First-principles data

Crystal; Symmetry; Case; Method; Calculated band gap Eg [eV]; measured
rhodium aluminide; Cmme; -; HSE06 hybrid DFT; 0.00; -
HfZrTiTeSe5; P1; -; DFT-LDA; 0.00; -
CaMgO2; P4/nmm; -; DFT-LDA; 2.95; -
Lu2PdAg; P4/mmm; uniaxial strain ∥ [110]: +1.5%, transverse dimensions constant; HSE06 hybrid DFT; 0.00; -
SrIn2P2; R-3m; lattice parameters set to CaIn2P2 values; HSE06 hybrid DFT; 1.17; -
TiV2C2; R-3m; -; LDA (VWN); 0.00; -
Pd10ZnCd; C2/m; -; HISS; 0.00; -
Sr3CaO4; Cmmm; -; HSE06 hybrid DFT; 4.81; -
Rb2NaLiTe2; P-4m2; -; DSH; 3.79; -
Al2AsSb; P-4m2; uniaxial strain ∥ [110]: -1.5%, transverse dimensions constant; GAM; 0.78; -
KHgInBr6; P312; -; HSE06 hybrid DFT; 3.26; -
K2Na2TiTe4; C222; -2% isotropic strain within the (100) plane; HISS; 2.34; -
zinc-blende indium nitride; -; -4.5% isotropic strain within the (110) plane; HSE12s; 0.68; unstrained InN (zincblende, F-43m): band gap = 0.61 eV (direct)
InGeS; P4/nmm; lattice parameters set to YGeS values; HSE06 hybrid DFT; 0.00; -
In3AlAs4; Pm; -; GW (G₀W₀@HSE06); 1.09; -
MgTe; F-43m; +1% uniaxial strain along [001]; GW (G₀W₀@r2SCAN); 3.99; unstrained MgTe (zincblende, F-43m): band gap = 3.4 eV (direct, low temperature)
TaPd2; Immm; -2.25% axial strain in the [001] direction; r2SCAN+SOC; 0.00; -
SbPO2F6; P-1; -; HSE06+D3(BJ); 7.07; -
Hf2TiSiO8; I-4m2; -; r2SCAN0; 6.58; -
TaZrS3Te; P3m1; -; HSE06+D3(BJ); 0.00; -
γ-Sr2GeSe4; -; -2.25% (001) biaxial strain, out-of-plane dimension fixed; DFT (PBEsol); 1.55; unstrained Sr2GeSe4 (Ama2): band gap = 2.0 eV (optical)
Y2ScInN4; Cmmm; -; DFT (PBEsol); 0.76; -
BaYSe2F; P4/mmm; -3% biaxial strain in the (001) plane; GW (G₀W₀@r2SCAN); 2.88; -
MgZnCdSSe2; Cc; -; HSE06 hybrid DFT; 2.70; -
Na4H4TeS3; P1; -; DFT-LDA; 0.56; -
InAl2P2As; Cm; -; TASK; 2.44; -
Y3Au3Ag3AlGa2; Imm2; -; HSE06 hybrid DFT; 0.00; -
RuAg4; R-3m; lattice parameters set to RuPt4 values; r2SCAN+rVV10; 0.00; -
orthorhombic strontium fluoride; -; -; DFT (PBEsol); 7.14; -
Pt3Cd; Cmmm; -; HSEsol+SOC; 0.00; -
chalcopyrite silver aluminum selenide; -; -; HSE06 hybrid DFT; 2.33; band gap = 2.55 eV (chalcopyrite)
VZrS3Te; P3m1; -; HSE06+D3(BJ); 0.00; -